At the PBEsol level, a substitutional Al impurity at the Pb site (site 3 of 6) in monoclinic SnPb6Se4Te3 in Cm, No. 8 (substitution level 1/18) shows a unit-cell edge length a of 7.576 Å, a b-axis lattice constant of 4.391 Å, a cell length c of 25.11 Å, an average bond length at the dopant site (6 nearest neighbors) of 2.780 Å and a change in average atomic volume of -1.507 %.
According to PBEsol, NaTlS3 in Cm has a unit-cell edge length a of 8.643 Å, a b-axis lattice constant of 7.011 Å and a cell length c of 4.284 Å.
At the r2SCAN level, a substitutional Cu impurity at the Zn site (site 3 of 6) in monoclinic Zn6BeS4Te3 in Cm, No. 8 (substitution level 1/12) shows a unit-cell edge length a of 28.36 Å, a b-axis lattice constant of 3.913 Å, a cell length c of 5.671 Å, an average bond length at the dopant site (4 nearest neighbors) of 2.423 Å and a change in average atomic volume of -1.187 %.
In experiments on VMg2O4 (Fd-3m), a = 8.39 Å (inverse spinel) and the density is 3.66 g/cm³ (spinel, X-ray density). At the r2SCAN level, spinel VMg2O4 shows a unit-cell edge length a of 8.322 Å, a mass density of 3.770 g/cm3, a ⟨d_NN⟩ of 1.891 Å and an average distance between Mg and its 6 nearest neighbours of 2.071 Å.
When RuScSi (P-62m) is measured, a = 6.851, c = 3.423 Å. At the PBEsol level, hexagonal RuScSi shows a unit-cell edge length a of 6.855 Å, a cell length c of 3.332 Å, a mass density of 6.398 g/cm3, a ⟨d_NN⟩ of 2.538 Å and an average distance between Ru and its 4 nearest neighbours of 2.504 Å.
According to r2SCAN, a substitutional In impurity at the Zn site in monoclinic ZnAg4 in C2/m, No. 12 (substitution level 1/7) has a unit-cell edge length a of 4.848 Å, a b-axis lattice constant of 14.89 Å, a cell length c of 2.930 Å, an average bond length at the dopant site (12 nearest neighbors) of 2.915 Å and a change in average atomic volume of 1.370 %.
According to r2SCAN, rhombohedral AlGa3As4 in R3m, No. 160 has a unit-cell edge length a of 4.010 Å and a cell length c of 78.54 Å.
At the r2SCAN level, La substituting for Ti in α-Ti in P63/mmc (1 in 36) shows a unit-cell edge length a of 2.954 Å, a cell length c of 4.678 Å, an average bond length at the dopant site (12 nearest neighbors) of 3.026 Å and a change in average atomic volume of 2.134 %.